1. HfCs₂F₆ (space group #164): HSE06, corrected for spin-orbit coupling theoretical least direct gap 9.35 eV
2. antifluorite Li₂Se: AM05 theoretical band gap 2.9 eV
3. B2 TlBr: vdW-DF3-opt2 lattice constant a 3.957 Å [experimental value: a = 3.968 Å (CsCl type)]
4. NbBr₅ (space group #2): revPBE+D3 volume 30 Å³ per atom [experimental value: volume = 30.28 Å³/atom (215 K, diffraction)]